Calculated properties

Task: estimate the PBEsol result for GaAlN2 (space group Pm).
Answer: V/N 11 Å³/atom

Q: What does LDA give for ordered Al$_{0.5}$Ga$_{0.5}$As (space group Pmc2$_1$)?
A: The ρ is 4.580 g cm⁻³ and the average nearest-neighbor distance is 2.435 Å.

Task: estimate the EAM (force field) result for 4H-metallic silver (remark: without LO-TO splitting).
Answer: top zone-centre optical mode 166 cm-1

Q: What does PET-OMat-S (machine-learned potential) give for TiVO4 (space group I-4m2) (+3.6% biaxial strain in the (001) plane)?
A: The V/N is 12 Å³/atom.

Q: What does PBE give for intermetallic PtAu (space group R-3m)?
A: The V/N is 17 Å³/atom.

Task: estimate the r2SCAN result for Mg$_2$Cd$_2$Se$_3$Te (space group P3m1).
Answer: direction-averaged hole mass m$_h$ (harmonic mean) 0.488 mₑ

Task: estimate the r2SCAN result for an ultrathin sheet of Bi$_2$Al$_2$As$_3$Br$_3$ (remark: doubtful).
Answer: IP 5.4 eV

Task: estimate the PBE result for the lithium silver aluminum oxide Li$_2$AgAl$_3$O$_6$ (space group C2/m) (ε$_{biax}$ = -2.4% in the (001) plane, all other strains zero).
Answer: average nearest-neighbor distance 1.972 Å, min. Al–1NN distance 1.858 Å and distance from Al to its farthest first-shell neighbor 2.027 Å

Task: estimate the MACE-MPA-0 (machine-learned potential) result for intermetallic Nb$_6$HgSn (space group Pm-3).
Answer: B$_0$ 122 GPa

Task: estimate the PBEsol result for ordered Ge$_{0.5}$Si$_{0.5}$O$_2$ (space group Cmmm) (pressurized to 3 GPa).
Answer: conduction-band effective mass 0.36 mₑ

Q: What does r2SCAN give for PtCu2Al (space group Cmmm)?
A: The density of states N(E) averaged over approximately E$_F$ ± 0.2 eV is 0.350 states/eV per atom and the ⟨v$_F$⟩ is 7.156 10⁵ m/s.

Q: What does vdW-DF-cx give for cadmium metastannate (space group R32) (remark: doubtful)?
A: The direction-averaged hole mass m$_h$ (harmonic mean) is 1.686 mₑ.

Q: What does r2SCAN give for the cadmium mercury zinc selenide CdHgZnSe$_3$ (space group Cm)?
A: The average of the 4 shortest interatomic distances from the Se site is 2.598 Å.

Q: What does PBEsol give for LiHgB12 (space group P6/mmm) (on the lattice of LiHgC12) (remark: doubtful: it relaxed to a cell whose proportions differ from the given one's by over 8%)?
A: The density of states N(E) averaged over approximately E$_F$ ± 0.4 eV is 0.393 states/eV per atom.

Task: estimate the PBE+D3(BJ) result for ordered Zr$_{0.5}$Ti$_{0.5}$Se$_2$ (space group P2/m) (ε$_{biax}$ = -3% in the (100) plane).
Answer: V/N 21 Å³/atom
In the lab, unstrained Zr0.5Ti0.5Se2 (P2/m) shows a volume of 23.13 Å³/atom (diffraction).

Task: estimate the optB88-vdW result for Ga8TeSe7 (space group P3m1).
Answer: conduction-band effective mass 0.09 mₑ

Task: estimate the PET-OMat-S (machine-learned potential) result for Zr$_5$C$_2$N$_3$ (space group R-3m).
Answer: G$_H$ 144.6 GPa, isotropic Young's modulus in the Voigt–Reuss–Hill (VRH) scheme 358.3 GPa, elastic stiffness constant C$_{11}$ 420.4 GPa, elastic stiffness constant C$_{12}$ 129.2 GPa, elastic stiffness constant C$_{13}$ 141.3 GPa and elastic stiffness constant C$_{33}$ 394.8 GPa

Q: What does PET-MAD-S 1.6+D3(BJ) (machine-learned potential) give for zinc germanium dinitride (space group P2$_1$/c)?
A: The V/N is 12 Å³/atom.
In the lab, ZnGeN2 (Pna21) shows a volume of 11.40 Å³/atom (diffraction).

Task: estimate the SevenNet-0 (machine-learned potential) result for HfSi3C4 (space group P3m1) (remark: doubtful: the cell is unstable against strain in DFT).
Answer: G$_H$ 84.03 GPa, isotropic Young's modulus in the Voigt–Reuss–Hill (VRH) scheme 221.9 GPa, elastic stiffness constant C$_{11}$ 347.3 GPa, elastic stiffness constant C$_{12}$ 136.9 GPa, elastic stiffness constant C$_{13}$ 119.9 GPa and elastic stiffness constant C$_{33}$ 408.2 GPa

Task: estimate the r2SCAN+rVV10 result for ScLaBiFeO$_6$ (space group R3) (+1.5% uniaxial deformation along [0001]) (remark: not the ground state).
Answer: net spin moment 0.5 μB per atom

Q: What does PBEsol give for Cd$_3$Hg$_3$SeTe$_5$ (space group Cm) (+1% uniaxial deformation along [100])?
A: The V/N is 34 Å³/atom.

Q: What does SevenNet-0 (machine-learned potential) give for the scandium indium gallium oxide Sc$_2$InGaO$_6$ (space group R3) (remark: without LO-TO splitting)?
A: The top zone-centre optical mode is 613 cm-1.

Q: What does PET-OMat-S (machine-learned potential) give for the tantalum vanadium molybdenum oxide TaVMoO$_8$ (space group Cm) (+1% uniaxial deformation along [001])?
A: The V/N is 14 Å³/atom.

Task: estimate the AM05 result for cubic double perovskite Sr2MnWO6.
Answer: density of states N(E) averaged over approximately E$_F$ ± 0.2 eV 0.230 states/eV per atom, spin polarisation in the vicinity of the Fermi level 23.19 % and largest local magnetic moment (spin contribution) 4.229 μB
In the lab, Sr2MnWO6 (P21/c) shows an ordered moment of 4.54 μB (for Mn, 2.4 K, neutron powder diffraction).

Task: estimate the GFN1-xTB (tight binding) result for face-centered cubic copper (ε$_{biax}$ = +1.6% in the (001) plane, all other strains zero).
Answer: energy relative to the unstrained structure 3.256 meV/atom and mean in-plane stress (negative in compression) 2.201 GPa

Q: What does r2SCAN+rVV10 give for the tantalum vanadium nitride TaVN$_2$ (space group P4/mmm)?
A: The density of states N(E) averaged over approximately E$_F$ ± 0.2 eV is 0.701 states/eV per atom and the ⟨v$_F$⟩ is 4.860 10⁵ m/s.

Q: What does PBE give for an ultrathin sheet of ordered W$_{0.5}$Mo$_{0.5}$O$_3$ (in-plane strain: +3%, biaxial)?
A: The mean in-plane 2D stress (positive = tensile) is 8.002 N/m.

Q: What does PET-OMat-S (machine-learned potential) give for the tantalum molybdenum carbide Ta$_3$MoC$_4$ (space group Pm-3m)?
A: The aggregate compressional wave velocity V$_P$ is 6.619 km/s, the shear sound speed (polycrystalline) is 3.741 km/s and the Θ$_D$ (elastic) is 556.5 K.

Q: What does PBE0@PBE give for MoWS$_2$Se$_2$ (space group P-6m2) (ε$_{biax}$ = +1.5% in the (0001) plane, all other strains zero)?
A: The calculated electronic band gap is 1.8 eV.
As measured, MoWS2Se2 (alloy, P63/mmc) has an optical gap of 1.74 eV (nanostructure, UV-Vis absorbance).

Q: What does SevenNet-l3i5 (machine-learned potential) give for calcium iridate (space group I4/mcm)?
A: The V/N is 12 Å³/atom.
In experiments on CaIrO3 (Cmcm), the volume is 11.31 Å³/atom (293 K, diffraction).

Task: estimate the MACE-MPA-0 (machine-learned potential) result for ordered Cd$_{0.2}$Zn$_{0.8}$O (space group Imm2).
Answer: G$_H$ 35.01 GPa, isotropic Young's modulus in the Voigt–Reuss–Hill (VRH) scheme 95.54 GPa, VRH Poisson's ratio 0.365, aggregate compressional wave velocity V$_P$ 5.365 km/s, shear sound speed (polycrystalline) 2.477 km/s and Θ$_D$ (elastic) 351.4 K

Q: What does PBE give for Mg$_2$SO$_4$ (space group P2/c)?
A: The direction-averaged hole mass m$_h$ (harmonic mean) is 0.595 mₑ.